Computed values

At the PBE+D3 level, orthorhombic ordered Au2Sb0.25As0.75 in Amm2 shows an electronic density of states near the Fermi level (within about 0.4 eV) of 0.420 states/eV per atom.

At the r²SCAN level, Li3LaPBi in P3m1 shows a harmonic mean of the directional hole effective masses of 0.279 m_e.

According to r²SCAN, a sheet of WSe2 (remark: without LO-TO splitting) has a highest optical phonon frequency at Γ of 308 cm-1.

According to SevenNet-0 (machine-learned potential), monoclinic ScCu2InO4 in C2/m has a lowest zone-center optical phonon frequency (negative if imaginary) of 59.32 cm-1.

At the PBE level, hexagonal ZrN in P63/mmc shows an electronic density of states near the Fermi level (within about 0.2 eV) of 0.311 states/eV per atom.

At the MACE-MPA-0+D3(BJ) (machine-learned potential) level, As4S3Se3 in Cm shows an atomic volume of 23 Å^3/atom.

According to TPSS, rhombohedral YGaN2 in R-3m has an elastic modulus C44 of 57.10 GPa.

At the PBEsol level, orthorhombic Zr2CN in Fmmm shows a density of 7.039 g cm⁻³, a mean NN distance of 2.295 Å, a length of lattice vector a of 6.526 Å, a lattice parameter b of 9.228 Å and a cell length c of 13.06 Å.

According to PET-OMat-S (machine-learned potential), KLaTi2O6 in P4/mmm (+1.5% biaxial strain in the (100) plane) has an elastic strain energy of 5.647 meV/atom and a mean in-plane normal stress in the tension-positive convention of 4.799 GPa.

According to PET-OMat-S (machine-learned potential), cubic Sc6Cr2CN in Fm-3m has an atomic volume of 18 Å^3/atom.

According to PBEsol, orthorhombic BaCa2P2 in Cmc21 has a harmonic mean of the directional hole effective masses of 0.518 m_e.

At the PBEsol level, tetragonal In3As2Sb in I-4m2 shows a formation energy from the elements of -0.1 eV atom⁻¹.

At the PBEsol level, Ni4Al3Sn in Im-3m shows a length of lattice vector a of 5.870 Å, a density of 7.133 g cm⁻³ and a mean NN distance of 2.542 Å.

According to LDA, dhcp Al (remark: doubtful) has an average vF of 12.99 10⁵ m/s.

At the LDA level, orthorhombic Cr2PBr2I in Pmm2 (sheared by +1.5% between the [100] and [001] axes) shows a net magnetization of 1.0 μB per atom.

According to PET-MAD-S 1.6 (machine-learned potential), orthorhombic ordered Ge0.875Si0.125 in Pmm2 has a lowest zone-center optical phonon frequency (negative if imaginary) of 73.83 cm-1.

According to HSE06@PBE, orthorhombic Ba2CdAs2 in Cmc21 has a calculated smallest direct gap of 1.044 eV.

According to WC, cubic PbGe in F-43m ((110)-plane biaxial strain: +2.25%) has an electronic density of states near the Fermi level (within about 0.2 eV) of 0.227 states/eV per atom and an average vF of 7.625 10⁵ m/s.

At the Stillinger-Weber (force field) level, rhombohedral ordered Cd0.5Zn0.5S in R3m (remark: without LO-TO splitting) shows a highest optical phonon frequency at Γ of 448 cm-1.

At the PBEsol level, monoclinic HfCo2PtSi4 in Pm (remark: doubtful: it includes the strain energy of another functional's geometry) shows a formation energy from the elements of -0.5 eV atom⁻¹.

According to PBEsol, wurtzite CdS ((0001)-plane biaxial strain: +2.4%) has a length of lattice vector a of 4.229 Å, a cell length c of 6.564 Å, a density of 4.720 g cm⁻³, a mean NN distance of 2.544 Å, a minimum distance from Cd to its nearest neighbors of 2.544 Å and a distance from Cd to its farthest first-shell neighbor of 2.551 Å. In the lab, unstrained CdS (greenockite, P63mc) shows a density of 4.824 g/cm³ (calculated from cell, X-ray cell). In the lab, unstrained CdS (wurtzite, P63mc) shows a = 4.137 Å (300 K).

According to MACE-MPA-0 (machine-learned potential), rhombohedral KYO2 in R-3m has an atomic volume of 17 Å^3/atom.

According to rev-vdW-DF2, GeSc4Te7 in P-3m1 has a harmonic mean of the directional hole effective masses of 0.366 m_e.

According to PET-OMat-S (machine-learned potential), L12 CoNi3 has a formation energy from the elements of 0.0 eV atom⁻¹.

According to PBEsol, trigonal ordered Cd0.25Zn0.75S in P3m1 (remark: without LO-TO splitting) has a highest optical phonon frequency at Γ of 341 cm-1.

At the PBEsol level, cubic perovskite BaTiO3 (remark: without LO-TO splitting) shows a highest optical phonon frequency at Γ of 464 cm-1. In the lab, BaTiO3 (P4mm) shows a highest zone-centre phonon of 515 cm⁻¹ (single crystal, Raman).

At the PBEsol level, rhombohedral ordered Cd0.5Zn0.5Se in R3m (at the lattice parameters of MgZnSe2) (remark: doubtful) shows a low-frequency dielectric constant of 11.

At the PBE level, tetragonal YNi4Ga4Al4 in I4/mmm shows a formation energy from the elements of -0.5 eV atom⁻¹.

According to PET-OMat-S (machine-learned potential), Ga3AsSb2 in I-4m2 has an atomic volume of 28 Å^3/atom.

According to LAK, tetragonal Li2Fe2PAs in P4mm (collinear AFM, moments changing sign from one (110) plane to the next) has an electronic density of states near the Fermi level (within about 0.4 eV) of 0.145 states/eV per atom and a largest atomic spin magnetic moment of 2.545 μ_B.

At the LDA level, hexagonal TiNb2CN2 in P-6m2 shows an electronic density of states near the Fermi level (within about 0.2 eV) of 0.675 states/eV per atom.

At the PBE+D3 level, trigonal ordered In0.75Ga0.25Te in P3m1 (-3% (0001) biaxial strain, out-of-plane dimension fixed) (remark: doubtful) shows an average electron effective mass of 0.07 m_e.